formula	symmetry	case	functional	remark	result	experiment
PbOsF6	R-3	-	HISS	-	atomic volume 13.6 Å³ per atom	-
Co2NiPd3	P3m1	on the lattice of Co2NiCu3	DFT-PBEsol	-	avg. NN distance rNN 2.417 angstrom; average Pd-site bond length (12 nearest neighbors) 2.519 angstrom	-
WRh2Al	P4/mmm	ε_biax = -2% in the (100) plane	DFT-r2SCAN	-	c-axis length 6.836 angstrom; crystal density 12.80 g/cm^3; avg. NN distance rNN 2.577 angstrom; distance from tungsten to the closest atom in its first coordination shell 2.720 angstrom; d_max from W to its first coordination shell 2.860 angstrom; strain component in the direction normal to (100) 1.333 %	-
ilmenite-type ZnSnO3	-	-	PET-MAD-S 1.6 (machine-learned potential)	-	atomic volume 11.4 Å³ per atom	-
Pb2SeTe	P4/mmm	-	DFT-r2SCAN	-	ΔE relative to the Imma configuration 13.71 meV/atom	-
SrCa3Ir2Ag2N2	Fmmm	-	vdW-DF2	-	lowest zone-center optical phonon frequency (negative if imaginary) 33.64 cm⁻¹	-
AgInTe2	I-42d	-0.5% biaxial strain in the (100) plane	DFT-r2SCAN	-	atomic volume 33.9 Å³ per atom	unstrained AgInTe2 (I-42d): volume = 33.02 Å³/atom (diffraction)
Sc2Te3	Fddd	pressurized to 0.5 GPa	PET-OMAD-S (machine-learned potential)	-	atomic volume 28.2 Å³ per atom	Sc2Te3 (Fddd) at ambient pressure: volume = 29.41 Å³/atom (298 K, diffraction)
Nb4VC4	I4/m	-	r2SCAN-L	-	near-Fermi-level density of states (DOS, window half-width ≈ 0.2 eV) 0.444 states/eV per atom	-
C4H20Cl6Ir2O6	P-1	-	MACE-MPA-0+D3(BJ) (machine-learned potential)	-	atomic volume 11.3 Å³ per atom	-
V3PtN	Pm-3m	-	DFT (LDA)	-	atomic volume 11.6 Å³ per atom	-
ZrPd2Si3	I4/mmm	-	DFT-r2SCAN	-	atomic volume 16.2 Å³ per atom	-
Cd2HfTiO6	R3	-3% strain applied along the [0001] axis	DFT-PBEsol	doubtful	harmonic mean of the directional hole effective masses 1.402 mₑ	-
Y3PdNiCuSi3	P-6	ε_biax = +2.4% in the (0001) plane	r2SCAN+rVV10	-	near-Fermi-level density of states (DOS, window half-width ≈ 0.2 eV) 0.292 states/eV per atom; E_strain 9.724 meV/atom; average in-plane stress (σxx + σyy)/2 (tensile > 0) 3.682 GPa	-
Hf3TiC3N	Amm2	-	PET-MAD-S 1.6 (machine-learned potential)	-	E_form -1.36 eV per atom	-
C7H5NTe5	P-1	-	mBEEF	doubtful: it includes the strain energy of another functional's geometry	E_form 0.32 eV per atom	-